Calculated properties

| crystal | space group | case | theory | calculated direct band gap [eV] | expt. |
|---|---|---|---|---|---|
| zincblende SiGe | - | (1 1 0) face, 9.8 Å film, hydrogen-capped | HSE06@PBE | 1.669 | - |
| MgO | Fm-3m | (110) surface, 10.5 Å film | WC | 2.099 | bulk MgO (Fm-3m): band gap = 7.77 eV (reflectance) |
| defect stannite ZnIn2Se4 | - | (1 0 1) face, 10.2 Å film | PBE+D3 | 1.114 | ZnIn2Se4 (I-42m): band gap = 1.82 eV (film, 293 K, optical absorption) |
| SnC | P63mc, hexagonal | (10-10) face, 12.3 Å film, hydrogen-capped | vdW-DF-C09 | 1.767 | - |
| Pb6S5Se | C2/m, monoclinic | - | HSE06@PBE | 0.635 | - |
| ScAlN2 | P4/mmm, tetragonal | - | HSE | 1.821 | - |
| Cs2ZrI6 | Fm-3m, cubic | (1 1 1) face, 20.0 Å film | r²SCAN | 2.200 | - |
| alpha-AlH3 | - | - | GGA-PBE | 2.742 | optical gap = 3.72 eV (powder, UV-vis diffuse reflectance absorption edge) |
| NaCuO2 | C2/m, monoclinic | (0 1 0) face, 8.3 Å film | HSEsol | 1.534 | - |
| Sn4SSe2Te | Pm | sheet, 1 layer | HSE06@PBE | 1.022 | - |
| GaAlTe2 | P3m1, trigonal | - | PBE+D3(BJ) | 0.994 | - |
| Ge2Bi2Se5 | P-3m1, trigonal | 2D form, 2 layers | PBE0@PBE | 1.358 | - |
| Ta2O5 | Cmmm, orthorhombic | (0 1 0) face, 19.5 Å film | WC | 1.693 | bulk Ta2O5 (Amm2): band gap = 4.0 eV (powder, diffuse reflectance) |
| 3R-MoS2 | - | - | vdW-DF2 | 1.408 | - |
| CdZnCl2Br2 | Cm, monoclinic | - | r2SCAN+D3(BJ) | 3.977 | - |
| MgSiO3 | C2/m, monoclinic | (1 0 0) face, 10.3 Å film | HSE06@PBE | 5.038 | bulk MgSiO3 (enstatite, Pbca): band gap = 8.8 eV (300 K, normal-incidence specular reflectance) |
| MoSTe | R3m | - | HSE06@PBE | 1.823 | - |
| PtSiS | P213 | (001) surface, 5.8 Å film | vdW-DF-cx | 1.142 | - |
| HfSnS4 | - | (110) slab, about 8 Å thick ({100} on the underlying cubic axes), with Se for the outermost S | HSE06@PBE | 1.643 | - |
| HfZrO4 | P21, monoclinic | - | HSE06@PBE | 5.702 | - |
| Mo2Se3Te | Pmc21, orthorhombic | 2D form, 1 layer | HSE06@PBE | 1.847 | Mo2Se3Te (alloy, P63/mmc): optical gap = 1.42 eV (1 layer, photoluminescence peak) |
| InI | - | (010) film, about 12 Å thick | HSE06@PBE | 1.968 | - |
| orthorhombic GeSe | - | 2D form, 1 layer | HSE06@PBE | 1.618 | GeSe (Pnma): smallest direct gap = 1.52 eV (nanostructure, 4 layers, diffuse reflectance) |
| Zn2GeS4 | I-42m, tetragonal | (1 0 1) face, 14.0 Å film | HSE06@PBE | 3.681 | - |
| SnSi3 | Pmn21, orthorhombic | (1 0 0) face, 6.0 Å film, hydrogen-capped | GGA-PBEsol | 1.342 | - |
| cotunnite-type CaH2 | - | (0 1 0) face, 5.3 Å film | HSE | 4.054 | - |
| In2Ga2AlP5 | R3m, rhombohedral | - | LDA | 0.714 | - |
| Be2CdZnTe3Se | Cm, monoclinic | (0 1 0) face, 6.2 Å film | HSE06@PBE | 2.502 | - |
| ScGe2SbS5 | P3m1, trigonal | 2D form, 1 layer | r2SCAN+rVV10 | 0.929 | - |
| Ga3AlIn2N6 | P31m, trigonal | - | HSE06@PBE | 2.415 | - |
| WSSe | P-3m1 | sheet, 5 layers | r²SCAN | 1.850 | WSSe (alloy, P63/mmc): optical gap = 1.77 eV (1 layer, micro-photoluminescence peak) |
| ZnTe | F-43m, cubic | (1 1 0) face, 8.6 Å film | HSE | 2.727 | bulk ZnTe (F-43m): band gap = 2.2 eV (approximate) |